With PBE+D3(BJ), we obtain for CdI2-type MgBr2 [P-3m1] (+0.5% biaxial strain in the (0001) plane) a strain component in the direction normal to (0001) of -0.284 %.

With PBE+U, we obtain for Ni3PF12 [Im-3m, No. 229] a net magnetic moment μ of 0.31 μB/atom.

Calculations on body-centered cubic V (+1.5% biaxial strain in the (110) plane) with GGA-PBEsol yield a calculated band gap Eg of 0.00 eV. When unstrained V (Im-3m) is measured, the band gap is 0 eV (a metal, no gap).

Calculations on In2Ga6Se5S3 [P3m1] (at 0.5 GPa) with r²SCAN+rVV10 yield a calculated minimum direct band gap of 1.163 eV.

With GGA-PBEsol, we obtain for ZnCdSeTe [Pmm2, No. 25] (+1% uniaxial strain along [010]) a conduction-band effective mass of 0.06 m0.

Calculations on Na2CuF4 [P2_1/c, No. 14] (+1% uniaxial strain along [010]) with GGA-PBE yield a length of lattice vector a of 3.357 Å, a lattice parameter b of 9.521 Å, a c lattice constant of 5.704 Å, a crystal density of 3.386 g/cc, an average nearest-neighbor distance ⟨dNN⟩ of 2.052 Å and a shortest bond length from Na to its first coordination sphere of 2.317 Å. In the lab, Na2CuF4 (P21/c) shows a = 3.267 Å (single crystal, single-crystal X-ray diffraction, on the paper's own axes).

Calculations on YAl3B2N6 [P3m1] with PET-MAD-S 1.6 (machine-learned potential) (remark: doubtful: it relaxed to a cell whose proportions differ from the given one's by over 8%; without LO-TO splitting) yield an ω_max(Γ) of 849 1/cm.

With GGA-PBE, we obtain for ZrMoN2 [R-3m, No. 166] (+2.25% shear strain between [0001] and [11-20]) an average nearest-neighbor distance ⟨dNN⟩ of 2.207 Å, a shortest bond length from Zr to its first coordination sphere of 2.220 Å and a largest Zr–ligand distance in the first coordination shell of 2.256 Å.

Calculations on SnGeSi4N8 [Pm, No. 6] (+2.4% uniaxial strain along [100], other dimensions held) with GFN1-xTB (tight binding) yield a hole eff. mass (directional harmonic avg.) of 2.307 m0, an E_strained − E_unstrained of 4.820 meV atom⁻¹ and a uniaxial tensile stress (negative in compression) of 5.406 GPa.

With GFN1-xTB (tight binding), we obtain for ordered Bi2Se1.5Te1.5 [Pm, No. 6] (+1% biaxial strain in the (001) plane) a mean atomic volume of 27.5 Å³/atom.

Calculations on GeSi3O8 [P2/m] with PBE0@PBE yield a calculated band gap Eg of 6.27 eV.

Calculations on K4HgP2 [R-3m] with PBEsol+D3 yield a calculated minimum direct band gap of 1.071 eV.

Calculations on Zn3SSeTe [P3m1, No. 156] with HSE06@PBE yield a calculated minimum direct band gap of 1.186 eV.

With LAK, we obtain for BaCaSn2O6 [P4/mmm, No. 123] (remark: doubtful: it includes the strain energy of another functional's geometry) a formation energy from the elements of -2.48 eV atom⁻¹.

With GGA-PBEsol, we obtain for YScInN3 [P3m1, No. 156] (-1.6% biaxial strain in the (10-10) plane) a static relative permittivity of 41.7.

With optB88-vdW, we obtain for Co3NiSi4 [R3, No. 146] a D(E) averaged from about 0.2 eV below to about 0.2 eV above EF of 0.387 states/eV per atom.

With LDA, we obtain for a two-dimensional structure of ordered In0.5Ga0.5S (on the lattice of InGaSe2) (remark: doubtful) an electron affinity χ of 4.98 eV.

Calculations on Ca2Mg4AsBi3 [Cm, No. 8] (+2.4% uniaxial strain along [001], other dimensions held) with GGA-PBE yield a conduction-band effective mass of 0.04 m0.

Calculations on Au2NiAg [F-43m] with GGA-PBE yield an average electron speed at the Fermi level of 5.414 10⁵ m/s.

Calculations on GeTaCSn [Pmm2, No. 25] with GGA-PBEsol yield a D(E) averaged from about 0.2 eV below to about 0.2 eV above EF of 0.571 states/eV per atom and an average electron speed at the Fermi level of 4.614 10⁵ m/s.

Calculations on ZrSi5C3Ge3 [Pm, No. 6] with PET-OMat-S (machine-learned potential) yield a wavenumber of the lowest-lying optical phonon at the Brillouin zone centre (negative if imaginary) of -47.20 1/cm.

Calculations on Li2CuN [P3m1, No. 156] with PET-MAD-S 1.6 (machine-learned potential) yield a c44 of 26.06 GPa.

With GGA-PBE, we obtain for Sr2SbVO6 [Pm, No. 6] a length of lattice vector a of 3.883 Å, a lattice parameter b of 6.155 Å, a c lattice constant of 7.089 Å, a crystal density of 4.518 g/cc, an average nearest-neighbor distance ⟨dNN⟩ of 1.996 Å and a cell angle beta (conventional cell) of 105.7 deg.

With LDA, we obtain for Cd3ZnTe2Se2 [Cmm2, No. 35] (remark: doubtful: the gap is so narrow that the bands may be inverted) a hole eff. mass (directional harmonic avg.) of 0.073 m0.

Calculations on SnCd4S4Se [I-4m2, No. 119] with PET-OMAD-S (machine-learned potential) (remark: without LO-TO splitting) yield an ω_max(Γ) of 275 1/cm.

Calculations on rutile-type CaBr2 [P4_2/mnm, No. 136] (-2% uniaxial strain along [110]) with GGA-PBEsol yield an average Poisson strain of 0.432 %.

Calculations on Zr2Ti2Hf3Si5 [C2] (at 3 GPa) with r²SCAN+rVV10 yield a calculated band gap Eg of 0.00 eV.

Calculations on Ti2CuAl [P4/mmm, No. 123] with r²SCAN yield a mean atomic volume of 15.1 Å³/atom.

Calculations on InGaAl2Se6 [R3, No. 146] (-1% uniaxial strain along [11-20]) with GW (G0W0 from PBEsol) (remark: doubtful: the step to a band edge, which was taken from another method's bands, may not hold here) yield a calculated minimum direct band gap of 0.989 eV.

With EAM (force field), we obtain for Fe3CoPt4Ni4 [Pmm2, No. 25] a G_VRH of 51.36 GPa, a VRH Young's modulus of 141.3 GPa, a νH of 0.375, an aggregate compressional wave velocity VP of 4.243 km/s, a transverse elastic wave velocity in the polycrystal of 1.896 km/s and an elastic Debye temperature θD of 278.0 K.

With GFN1-xTB (tight binding), we obtain for brookite TiO2 [Pbca] (+1.5% uniaxial strain along [010]) a hole eff. mass (directional harmonic avg.) of 2.713 m0, an E_strained − E_unstrained of 1.269 meV atom⁻¹ and a uniaxial tensile stress (negative in compression) of 2.748 GPa. In experiments on unstrained TiO2 (anatase, I41/amd), the hole mass is 0.8 m_e (298 K).

With SCAN, we obtain for Hf2CoNi2Si4 [Imm2] (at 10 GPa) a mean atomic volume of 13.4 Å³/atom.